First-principles data

According to GGA-PBE, CuBF4 [Cmcm] has a density of 2.911 g/cm³, a mean distance to the nearest neighbour of 1.499 Å and a lattice constant c of 6.132 Å.
According to MS2, a two-dimensional (2D) nanosheet of CdH2O2 has an electron affinity of 1.98 eV.
According to EAM (force field), TiMo [Cmmm] (+2.25% shear deformation between [100] and [010]) (remark: doubtful: it relaxed to a cell whose proportions differ from the given one's by over 8%) has a lowest optical phonon at the zone centre (negative if imaginary) of 114.9 cm⁻¹.
At the SCAN level, LaScB2O6 [R-3] (+1.5% uniaxial strain parallel to [11-20]) shows a volume of 11.8 Å³/atom.
At the GGA-PBE level, LaFeB2 [P41] shows a volume of 15.3 Å³/atom.
At the HSE06@PBE level, HfSSe [P3m1] shows a computed band gap of 0.94 eV.
According to GGA-PBEsol, PtVSi [P63/mmc] (+1.5% biaxial strain in the (0001) plane) has a lattice constant a of 4.266 Å, a lattice constant c of 5.220 Å, a density of 11.06 g/cm³, a mean distance to the nearest neighbour of 2.512 Å, a shortest distance from Si to its first shell of neighbours of 2.463 Å and a longest distance from Si to its first shell of neighbours of 2.787 Å.
According to GGA-PBE, Na4AgAlSn2 [C2/m] (remark: doubtful: it includes the strain energy of another functional's geometry) has an energy of formation of -0.14 eV/atom.
According to PBE+D3, CuBiSCl2 [Cmcm] (remark: doubtful: it includes the strain energy of another functional's geometry) has an energy of formation of -0.67 eV/atom.
At the CHGNet 0.3.0 (machine-learned potential) level, ZrBeSi [P63/mmc] (+1.5% biaxial strain in the (10-10) plane) shows a volume of 15.1 Å³/atom.
According to MACE-MPA-0 (machine-learned potential), In2GaAl3N6 [Cm] has an energy of formation of -0.76 eV/atom.
At the DFT-LDA level, SiC [P-6m2] shows a volume of 10.6 Å³/atom. Experiment gives SiC (R3m) a volume of 10.35 Å³/atom (diffraction).
According to WC, YInB2N4 [R3m] (remark: doubtful: it includes the strain energy of another functional's geometry) has an energy of formation of 0.05 eV/atom.
At the GGA-PBEsol level, Co3Pt2Ni3 [Pm] (+1.5% uniaxial strain parallel to [010]) shows a lattice constant a of 4.478 Å, a lattice constant b of 2.620 Å, a lattice constant c of 8.292 Å, a density of 12.90 g/cm³, a mean distance to the nearest neighbour of 2.464 Å and a shortest distance from Co to its first shell of neighbours of 2.415 Å.
At the GGA-PBEsol level, In4GaAs3Sb2 [Cm] (biaxial ε∥ = -0.8%, (010) plane) shows a volume of 29.1 Å³/atom.
According to PBE+D3(BJ), SnGeS2Te2 [Pm] (pressure: 4.5 GPa) has a lattice constant a of 5.714 Å, a lattice constant b of 3.751 Å, a lattice constant c of 6.251 Å, a density of 6.368 g/cm³, a mean distance to the nearest neighbour of 2.620 Å and a shortest distance from S to its first shell of neighbours of 2.379 Å.
At the AM05 level, a two-dimensional (2D) nanosheet of GaSe (both in-plane lattice constants changed by +2.4%) (remark: without LO-TO splitting) shows a top optical phonon of 295 cm-1.
At the HSE06@PBE level, α-quartz SiO2 (biaxial ε∥ = +2.25%, (0001) plane) shows a computed band gap of 7.55 eV. Measurements on unstrained SiO2 (hexagonal, P3121) find a band gap of 8.9 eV (direct).
At the r²SCAN level, Cu15Al4 [P4/mmm] (biaxial ε∥ = +1.5%, (001) plane) shows a strain normal to the (001) plane of -2.083 %.
At the r²SCAN level, ordered Hf0.5Ti0.5Si [Cmmm] shows a volume of 15.9 Å³/atom.
According to GGA-PBE, V3Fe2CoSn3 [P-62c] has an energy of formation of 0.08 eV/atom.
According to GGA-PBE, Rb2MnSe2 [Ibam] has a lattice constant a of 7.354 Å, a lattice constant b of 13.87 Å, a lattice constant c of 6.691 Å, a density of 3.736 g/cm³ and a mean distance to the nearest neighbour of 2.948 Å. Measurements on it find a = 7.352, b = 13.711, c = 6.574 Å (diffraction, on the paper's own axes).
According to EAM (force field), FePtNi2 [Fm-3m] has a bulk modulus of 206 GPa.
According to AM05, Mn3NiF8 [P2/m] (remark: doubtful) has a hole mass (harmonic mean over directions) of 3.590 m_e.
According to GGA-PBEsol, a two-dimensional (2D) nanosheet of ordered AlTe0.5Se0.5 has a lattice constant a of 3.900 Å, a lattice constant b of 20.16 Å, a mean distance to the nearest neighbour of 2.518 Å, a height between the outermost atoms of 5.273 Å, a shortest distance from Al to its first shell of neighbours of 2.443 Å and a longest distance from Al to its first shell of neighbours of 2.685 Å.
At the GGA-PBEsol level, Zn4GeSiO8 [I-4] shows a volume of 11.7 Å³/atom.
According to GGA-PBEsol, SnReSe4 [P2/m] (remark: doubtful: the run may have ended in a false, metastable or unconverged electronic or spin state) has a density of states within about 0.2 eV of the Fermi level of 0.668 states/eV per atom, a spin polarisation near the Fermi level of 17.13 % and a largest spin moment on one atom of 0.654 μB.
According to DFT-LDA, ordered In0.5Ga0.5Se [R3m] (remark: without LO-TO splitting) has a top optical phonon of 272 cm-1.
At the SevenNet-l3i5 (machine-learned potential) level, SnSi5C6 [P3m1] (-4.5% uniaxial strain parallel to [0001]) shows a volume of 11.1 Å³/atom.
According to GGA-PBE, TiMoN2 [R-3m] (at 12 GPa) has a lattice constant a of 2.971 Å, a lattice constant c of 14.91 Å, a density of 7.509 g/cm³, a mean distance to the nearest neighbour of 2.097 Å, a shortest distance from Ti to its first shell of neighbours of 2.075 Å and a longest distance from Ti to its first shell of neighbours of 2.075 Å.
At the DFT-LDA level, YFe5 [P6/mmm] shows a net moment of 1.40 μB/atom.
At the PBE+D3 level, In6N5P [P3m1] shows a volume of 17.2 Å³/atom.